{"formula": "WMoS4", "case": "Ga substituting for W in a sheet, 25% Ga", "xc": "TPSS", "WF [eV]": 5.63}
{"formula": "hexagonal iron monoantimonide (FeSb)", "sg": "P6_3/mmc", "case": "(10-10) facet, 13.7-Å-thick slab", "xc": "PBEsol", "WF [eV]": 4.64}
{"formula": "orthorhombic WNbO4(010)", "sg": "Cmmm", "case": "10.6-Å-thick slab", "xc": "r²SCAN", "WF [eV]": 4.58}
{"formula": "rhombohedral TiTaCN(11-20)", "sg": "R3m", "case": "9.2-Å-thick slab", "xc": "optB86b-vdW", "WF [eV]": 3.84}
{"formula": "tetragonal CoNiSi4(101)", "sg": "P4/mmm", "case": "6.2-Å-thick slab", "xc": "PBEsol", "WF [eV]": 5.06}
{"formula": "monoclinic SnGeS2Se2", "sg": "Pm", "case": "2D form, 3 layers thick", "xc": "rev-vdW-DF2", "remark": "doubtful", "WF [eV]": 5.66}
{"formula": "hexagonal CuBi(11-20)", "sg": "P6_3/mmc", "case": "4.3-Å-thick slab", "xc": "PBEsol", "WF [eV]": 4.07}
{"formula": "Li2GaPTe", "case": "(110) slab, thickness t ≈ 10 Å (ordered-cell indices)", "xc": "PBE", "WF [eV]": 4.58}
{"formula": "B20 cobalt monosilicide(001)", "case": "4.4-Å-thick slab", "xc": "LDA", "WF [eV]": 4.85, "expt.": "CoSi (P213): work function = 4.87 eV (polycrystal)"}
{"formula": "MoVS4", "sg": "Pmma", "case": "sheet, 3 layers", "xc": "LDA", "WF [eV]": 6.13}
{"formula": "orthorhombic W2MoSi6(100)", "sg": "Fmmm", "case": "9.1-Å-thick slab", "xc": "PBEsol", "WF [eV]": 4.40}
{"formula": "fcc cobalt(001)", "case": "3.5-Å-thick slab", "xc": "RPBE", "WF [eV]": 3.19, "expt.": "Co (fcc, Fm-3m): work function = 5 eV"}
{"formula": "VMoCo2Si2", "sg": "Pmn21", "case": "(100) surface, 3.5 Å film", "xc": "PBEsol", "WF [eV]": 4.73}
{"formula": "W", "sg": "Im-3m", "case": "(110) surface, 11.2 Å film", "xc": "PBEsol", "WF [eV]": 4.88, "expt.": "work function = 4.87 eV (single crystal, (110) face, extrapolated to 0 K from 1845-2136 K, surface ionisation)"}
{"formula": "3R-NbSe2", "sg": "R3m", "case": "sheet, 4 layers", "xc": "rev-vdW-DF2", "WF [eV]": 5.77, "expt.": "NbSe2 (P63/mmc): work function = 5.9 eV"}
{"formula": "tetragonal lithium iron arsenide (LiFeAs)", "sg": "P4/nmm", "case": "(100) facet, 3.8-Å-thick slab", "xc": "revPBE", "WF [eV]": 3.92}
{"formula": "cubic HgAg3(111)", "sg": "Pm-3m", "case": "9.4-Å-thick slab", "xc": "PBE", "WF [eV]": 4.57}
{"formula": "hexagonal ZrTiN2(11-20)", "sg": "P-6m2", "case": "9.1-Å-thick slab", "xc": "r²SCAN", "WF [eV]": 3.64}
{"formula": "monoclinic CoPdGeSi(001)", "sg": "P2_1", "case": "9.4-Å-thick slab", "xc": "PBEsol", "WF [eV]": 4.66}
{"formula": "FeB4", "sg": "Pnnm", "case": "(010) surface, 10.5 Å film", "xc": "PBE", "WF [eV]": 5.88}
{"formula": "monoclinic NiFe(100)", "sg": "C2", "case": "4.0-Å-thick slab", "xc": "PBEsol", "WF [eV]": 5.03}
{"formula": "orthorhombic MoFeP(100)", "sg": "Pnma", "case": "8.8-Å-thick slab", "xc": "PBEsol", "remark": "doubtful", "WF [eV]": 4.88}
{"formula": "Mo2P2O", "sg": "R-3m", "case": "(0001) surface, 12.4 Å film", "xc": "PBE", "WF [eV]": 4.77}
{"formula": "hexagonal Co2PBr(11-20)", "sg": "P-6m2", "case": "8.0-Å-thick slab", "xc": "PBEsol", "WF [eV]": 5.26}